[DFT (LDA)] B2 ScAg [Pm-3m]: volume = 18.6 Å³/atom; vs expt.: volume = 19.86 Å³/atom (diffraction)
[DFT-PBEsol] Li2GeI4 [C2/m]: volume = 30.0 Å³/atom
[r²SCAN+D3(BJ)-ATM] SrCa3Te3S [Amm2]: volume = 30.7 Å³/atom
[MACE-MPA-0 (machine-learned potential)] IrCu2Al [I4/mmm]: volume = 13.1 Å³/atom
[DFT-r2SCAN] ZrTiVN3 [Imm2]: volume = 10.2 Å³/atom
[HISS] MoP [P-6m2], +1% biaxial strain in the (11-20) plane: volume = 14.1 Å³/atom; vs expt.: unstrained MoP (P-6m2): volume = 14.35 Å³/atom (diffraction)
[DFT-r2SCAN] K2WO2F4 [C2/m]: volume = 15.1 Å³/atom
[DFT-HSE06] Ba4SeTe3 [Cmmm]: volume = 41.9 Å³/atom
[DFT-r2SCAN] YPd2B2C [I4/mmm]: volume = 12.7 Å³/atom
[vdW-DF2] WMoSe3Te [P3m1]: volume = 24.9 Å³/atom
[DFT-PBEsol] LiInS2 [R3m]: volume = 22.4 Å³/atom; vs expt.: LiInS2 (Pna21): volume = 22.43 Å³/atom (diffraction)
[vdW-DF2] TiVMoCo [Imm2]: volume = 14.5 Å³/atom
[PET-OMat-S (machine-learned potential)] Al7PAs6 [R3m]: volume = 23.1 Å³/atom
[DFT (LDA)] GeSi2 [I4_1/amd], P = 1 GPa: volume = 20.3 Å³/atom
[DFT-PBEsol] HfSnO4 [Cmmm], (001) in-plane biaxial strain of -1.5%: volume = 12.1 Å³/atom
[DFT-PBEsol] Zr2TaSiC4 [P3m1]: volume = 14.0 Å³/atom
[PET-OMAD-S (machine-learned potential)] SnGe3C2 [P3m1], (0001) in-plane biaxial strain of -0.8%: volume = 16.5 Å³/atom
[PBEsol0] BaSrCa2Sb2O [I4mm], (001) in-plane biaxial strain of -2.4%: volume = 27.4 Å³/atom
[HSE12s] Ba4As2ClBr [P2/m]: volume = 38.0 Å³/atom
[DFT-r2SCAN] In4GaAs5 [I-4]: volume = 27.2 Å³/atom
[DFT-r2SCAN] Cu2Ga2Se3S [C2], P = 4 GPa: volume = 20.0 Å³/atom
[DFT-r2SCAN] Be2Sn2P3Sb [C2]: volume = 21.7 Å³/atom
[HSEsol] VCr2 [Fd-3m]: volume = 11.8 Å³/atom
[MACE-MPA-0 (machine-learned potential)] Pd3InCu2 [P-3m1]: volume = 15.6 Å³/atom
[DFT-HSE06] In4PN2Sb [P-4m2]: volume = 21.9 Å³/atom
[r²SCAN+D3(BJ)-ATM] BaHSI [P6_3mc]: volume = 33.4 Å³/atom
[r²SCAN+rVV10] Cu2InMnSe4 [I-42m]: volume = 23.0 Å³/atom
[MACE-MPA-0 (machine-learned potential)] Pb4SeTe3 [P4/mmm], (110) in-plane biaxial strain of +1.5%: volume = 35.1 Å³/atom
[DFT-HSE06] Zr3Zn2Sn [P4/mmm]: volume = 19.7 Å³/atom
[DFT (LDA)] MoAs2 [C2/m]: volume = 16.3 Å³/atom; vs expt.: MoAs2 (C2): volume = 16.77 Å³/atom (diffraction)
[DFT-PBEsol] Ge4Se3Te [Cmmm]: volume = 22.5 Å³/atom
[HSE12s] AuSnAs [P3m1]: volume = 21.7 Å³/atom